First-principles data

1. AuGa in Pnma: PET-OMat-S (machine-learned potential) (remark: doubtful: it relaxed to a cell whose proportions differ from the given one's by over 8%) volume per atom 18.4 Å^3/atom; vs lab value: volume = 17.14 Å³/atom (diffraction)
2. tetragonal Cu3Ni4Zn(1 0 0) surface in I4/mmm, tetragonal, t_film = 4.0 Å: HISS (remark: doubtful) electronic density of states near the Fermi level (within about 0.2 eV) 0.269 states/eV per atom
3. orthorhombic beryllium silicon nitride in Pna2_1, orthorhombic, Ag substituting for Si, 1 of 8 replaced: HSE unit-cell parameter a 5.026 angstrom, unit-cell edge length b 5.784 angstrom, c 4.718 angstrom, ⟨dNN⟩ (dopant site, 4-fold coordination) 2.066 angstrom, change in cell volume per atom 3.527 %
4. orthorhombic ordered Mg0.75Zn0.25Se0.25S0.5Te0.25 in Pmm2, orthorhombic: r²SCAN volume per atom 25.0 Å^3/atom
5. rhombohedral Cs4HgP2 in R-3m, rhombohedral, neutral P on the Hg site, 28-atom host supercell, chemical potentials taken from the elemental phases: HSE (remark: doubtful: it includes the strain energy of another functional's geometry) defect formation enthalpy ΔHf 0.43 eV
6. Sr4SnO6 in R-3c: r²SCAN unit-cell parameter a 9.912 angstrom, c 12.07 angstrom, density 5.483 g/cm^3, mean nearest-neighbour (NN) spacing 2.276 angstrom, mean Sn–neighbor distance (6 nearest neighbors) 2.107 angstrom
7. hexagonal AuLuSi(11-20) surface in P-6m2, hexagonal, t_film = 6.4 Å: r2SCAN+SOC (remark: doubtful) electronic density of states near the Fermi level (within about 0.2 eV) 0.350 states/eV per atom
8. FeNiPt2, (100) thin film, about 9 Å thick, with cobalt in place of the outermost iron: r²SCAN electron work function 5.04 eV
9. monoclinic Cd2Hg3Te7Zn2 in Cm, monoclinic: HSE calculated largest gap near EF 0.578 eV, calculated energy separation between the highest filled and lowest empty states 0.578 eV
10. tetragonal tin monosulfide(0 0 1) surface in P4/nmm, tetragonal, t_film = 5.7 Å: HISS+SOC calculated Eg (direct) 2.052 eV; vs lab value: bulk SnS (alpha-SnS, orthorhombic Pnma): smallest direct gap = 1.39 eV (single crystal, 27 K, spectroscopic ellipsometry)
11. Sr in Im-3m, neutral H interstitial, 32-atom cell, from the pure elements: r²SCAN defect formation enthalpy ΔHf -0.81 eV
12. HfAg in P4/nmm, (001) surface, 13.1 Å film: GAM electronic density of states near the Fermi level (within about 0.2 eV) 1.254 states/eV per atom